Computed values

According to GGA-PBEsol, FePt<sub>2</sub>Ni in P4/mmm, tetragonal (remark: without LO-TO splitting) has a highest phonon wavenumber at q = 0 (without LO–TO splitting) of 234 1/cm.
According to PET-OMat-S (machine-learned potential), defect chalcopyrite ZnGa2Se4 in I-4 (remark: without LO-TO splitting) has a highest phonon wavenumber at q = 0 (without LO–TO splitting) of 239 1/cm. In the lab, it shows a highest zone-centre phonon of 259 cm⁻¹ (room-temperature Raman).
At the GGA-PBEsol level, InAlPSb in P-4m2 (-1% uniaxial strain along [100]) (remark: without LO-TO splitting) shows a highest phonon wavenumber at q = 0 (without LO–TO splitting) of 374 1/cm.
According to LDA, MnFe<sub>2</sub> in P-3m1, trigonal (-1.5% equibiaxial strain in (0001)) (remark: without LO-TO splitting) has a highest phonon wavenumber at q = 0 (without LO–TO splitting) of 302 1/cm.